[LDA] marcasite-type RuP2, ε_[100] = +2%, uniaxial: volume per atom = 14.3 Å3/atom; vs expt.: unstrained RuP2 (Pnnm): volume 14.42 Å³/atom (diffraction)
[GLLB-SC] cubic KCdF3 (Pm-3m), at 6 GPa: me* = 0.52 m_0
[SevenNet-l3i5 (machine-learned potential)] IrAuCd4Al2 (R3m) (remark: without LO-TO splitting): maximum zone-center phonon frequency (no LO-TO splitting) = 326 cm^-1
[PBEsol] Ce2MnN2Cl2 (I4/mmm): unit-cell parameter a = 3.732 Å, lattice parameter c = 16.11 Å, density ρ = 6.423 g/cc, mean NN distance = 2.369 Å
[r2SCAN] Cs2SiF6 (Fm-3m): unit-cell parameter a = 8.885 Å, density ρ = 3.863 g/cc, mean NN distance = 2.030 Å; vs expt.: a = 8.864 Å (single crystal, 200 K, single-crystal X-ray diffraction)
[MACE-MPA-0+D3(BJ) (machine-learned potential)] HfZrO3S (Pmm2): volume per atom = 14.5 Å3/atom
[LDA] Cd3SeTe2 (Imm2): VRH shear modulus G = 14.75 GPa, aggregate Young's modulus Y (VRH) = 40.28 GPa, ν_VRH = 0.365, longitudinal wave velocity of the polycrystalline aggregate = 3.429 km/s, vt (polycrystal) = 1.580 km/s
[PET-OMat-S (machine-learned potential)] ordered In0.75Ga0.25P0.75Sb0.25 (Pmm2), shear strain of +3.38% between the [001] and [100] directions: E_strained − E_unstrained = 3.556 meV per atom, shear component of the stress tensor = 1.256 GPa
[PET-OMat-S (machine-learned potential)] MnPt6Ni5 (P4/mmm), (001) plane strained biaxially by -1%: volume per atom = 13.2 Å3/atom
[rigid-ion Morse (force field)] Mg3ZnO4 (C2/m), C2/m order with 42% unlike pairs: volume per atom = 9.4 Å3/atom
[PBEsol] AuCdPb8 (C222) (remark: doubtful): electronic DOS in a window of about ±0.2 eV centered on the Fermi energy = 0.407 states/eV per atom
[PET-OMat-S (machine-learned potential)] wurtzite InN (P6_3mc), ε_[1-100] = +1.5%, uniaxial (remark: without LO-TO splitting): maximum zone-center phonon frequency (no LO-TO splitting) = 532 cm^-1; vs expt.: InN (F-43m): highest zone-centre phonon 457 cm⁻¹ (film, Raman scattering)
[MS2] ordered In0.5Ga0.5P (P-4m2): heat of formation = -0.29 eV/atom
[PBEsol] NaCl-type InSb, (001) plane strained biaxially by +0.5%: lowest q = 0 optical phonon frequency ν_opt (minus sign if imaginary) = 101.9 cm^-1
[SevenNet-0 (machine-learned potential)] Sn3STe2 (P-3m1), ε_[0001] = -2%, uniaxial: lowest q = 0 optical phonon frequency ν_opt (minus sign if imaginary) = -56.69 cm^-1
[MACE-MPA-0 (machine-learned potential)] LaRu3As2 (P6/mmm): bulk modulus B = 155 GPa